formula & space group & system & method & remark & result & measured \\
\hline
In2 La1 Y3 & Pmc2_1, no. 26 & (110) slab, 14.0 Å film & HSE06 & - & vacuum work function 3.50 eV & - \\
HfTiBi & Pnma & neutral Bi vacancy, 24-atom cell, from the pure elements & AM05 & doubtful: it includes the strain energy of another functional's geometry & defect formation enthalpy ΔH_f 2.37 eV & - \\
Hf5 Mo1 N6 & P-6m2, no. 187 & - & HSE06 & - & density of states within about 0.4 eV of the Fermi energy 0.298 states/eV per atom & - \\
Co5 Se8 & I-4m2, no. 119 & neutral O interstitial (O_i), 26-atom cell, Co-rich & LDA & doubtful: it includes the strain energy of another functional's geometry & defect formation enthalpy ΔH_f -0.53 eV & - \\
CoGa2Al6 & P-62m & (10-10) surface, 17.8 Å film & r²SCAN+rVV10 & - & density of states within about 0.2 eV of the Fermi energy 0.304 states/eV per atom & - \\
Cu1 Ga2 Pd3 & P4/mmm, no. 123 & (110) slab, 8.8 Å film & r2SCAN & - & density of states within about 0.2 eV of the Fermi energy 0.372 states/eV per atom & - \\
orthorhombic InS & - & Re dopant on an In site (Re_In), 1 in 16 & HSE06 & - & M_tot per cell 2 μ_B; maximum spin magnetic moment on a single atom 1.247 μ_B & - \\
Cl6 Cs2 Se1 & Fm-3m, no. 225 & (110) slab, 7.3 Å film & MS0 & - & calculated direct band gap 3.400 eV & - \\
Co8 Ga4 Nb1 Ta3 & Pm-3m, no. 221 & - & BEEF-vdW & - & net magnetization 0.50 μ_B/atom & - \\
Mn2AlSi & I4/mmm & (100) surface, 7.5 Å film & SOGGA & - & vacuum work function 4.56 eV & - \\
In2 Pt1 & Fm-3m, no. 225 & Sc dopant on an In site (Sc_In), 1 in 16 & r2SCAN & - & lattice constant a 6.405 Å; average of the 4 shortest interatomic distances from the doping site 2.743 Å; volume change per atom 0.080 % & - \\
ordered Cd0.5Zn0.5S & Pmm2, no. 25 & neutral O interstitial (O_i), 24-atom cell & DD-r²SCANH & - & calculated largest energy gap near the Fermi level 2.755 eV; calculated HOMO-LUMO gap 2.755 eV & - \\
Mn4Ir2Rh4Pt2Al3Ga & Fmm2 & - & PBEsol & - & average distance between Ga and its 14 nearest neighbours 2.781 Å & - \\
beta-Y2Si2O7 & - & Fe dopant on a Si site (Fe_Si), 1 in 6 & HSE06 & - & calculated largest energy gap near the Fermi level 2.175 eV; calculated HOMO-LUMO gap 2.175 eV; M_tot per cell 4 μ_B; maximum spin magnetic moment on a single atom 3.213 μ_B & - \\
Ag3 Nb2 Pd5 Pt2 & Cm, no. 8 & - & PET-MAD-S 1.6 (machine-learned potential) & - & shear modulus (VRH average) 56.91 GPa; aggregate Young's modulus Y (VRH) 152.2 GPa; maximum zone-centre vibrational frequency of the computational cell 202.2 cm-1; E_mix (ref. NbPtPd4 and NbPtAg4, both Cmmm) -23.63 meV atom⁻¹; VRH Poisson's ratio 0.337; isotropic aggregate V_P 4.304 km/s & - \\
S3 Ti1 & P2_1/m, no. 11 & - & PBEsol+SOC & - & calculated HOMO-LUMO gap 0.169 eV & - \\
Co1 Pt1 Ru1 Ta1 & Pmmm, no. 47 & - & AM05 & - & density of states within about 0.4 eV of the Fermi energy 0.797 states/eV per atom & - \\
Pd2 Sc3 & P4/mbm, no. 127 & (100) slab, 10.9 Å film & HSE12 & doubtful: it includes the strain energy of another functional's geometry & surface energy per unit area 1.46 J m-2 & - \\
NaSrAs & F-43m & neutral Sr vacancy, 24-atom cell, from the pure elements & SevenNet-0 (machine-learned potential) & - & defect formation enthalpy ΔH_f 2.84 eV & - \\
SnSe & I4/mmm & (110) surface, 12.1 Å film & r2SCAN & - & E_vac − E_CBM 4.09 eV & SnSe (orthorhombic (GeS-type, Pnma)): electron affinity = 4.03 eV ((100) face, photoemission plus optical absorption) \\
ZrIrSn & Pnma & - & r2SCAN & - & density of states within about 0.4 eV of the Fermi energy 0.477 states/eV per atom & - \\
Mo1 S2 Se2 W1 & P2/m, no. 10 & 2D slab, 1 layer & HSE06+D3 & - & calculated direct band gap 2.193 eV & Mo1 S2 Se2 W1 (alloy, P63/mmc): optical gap = 1.74 eV (nanostructure, UV-Vis absorbance) \\
Ga1 P1 Se4 & P-42c, no. 112 & - & evGW@r²SCAN & - & calculated largest energy gap near the Fermi level 2.835 eV; calculated HOMO-LUMO gap 2.835 eV & - \\
C4 Hf1 Mo1 Ta2 & C2/m, no. 12 & (010) slab, 7.9 Å film & r²SCAN+SOC & doubtful: it includes the strain energy of another functional's geometry & surface energy per unit area 3.32 J m-2 & - \\
Mn1 Nb6 Rh1 & Pm-3, no. 200 & Au dopant on a Rh site (Au_Rh), 1 in 4 & r2SCAN & - & density of states within about 0.4 eV of the Fermi energy 0.851 states/eV per atom & - \\
Al2 Bi1 La1 O6 & Imm2, no. 44 & Ti dopant on a Bi site (Ti_Bi), 1 in 4 & r2SCAN & - & M_tot per cell 1 μ_B; maximum spin magnetic moment on a single atom 0.738 μ_B & - \\
Pd6 Ta1 V1 & P4/mmm, no. 123 & Mo dopant on a vanadium site (Mo_V), 1 in 4 & SOGGA & - & density of states within about 0.4 eV of the Fermi energy 0.774 states/eV per atom; M_tot per cell 9.869 μ_B; maximum spin magnetic moment on a single atom 2.003 μ_B & - \\
Ga1 Ir1 Mg1 Ni1 & F-43m, no. 216 & Ca dopant on a Mg site (Ca_Mg), 12.5% Ca & r2SCAN & - & density of states within about 0.4 eV of the Fermi energy 0.391 states/eV per atom & - \\
Ba1 F6 Si1 & Fm-3m, no. 225 & - & r2SCAN & - & lattice constant a 8.567 Å & - \\
Si1 Ti2 & P-62m, no. 189 & - & HSE06 & - & density of states within about 0.4 eV of the Fermi energy 0.422 states/eV per atom & - \\
Ti3Ni2Au3 & P-62m & Sc substituting for Ti, 1 in 9 & r2SCAN & doubtful: the average over energy may be far from the value at the Fermi level itself, and can even change the other way & density of states within about 0.4 eV of the Fermi energy 0.732 states/eV per atom & - \\
Ca1 Mg1 Y2 & - & thin (110)-oriented layer, about 8 Å thick (on the ordered crystal's own axes), with Na for the outermost Ca & EV93 & - & density of states within about 0.2 eV of the Fermi energy 1.338 states/eV per atom & - \\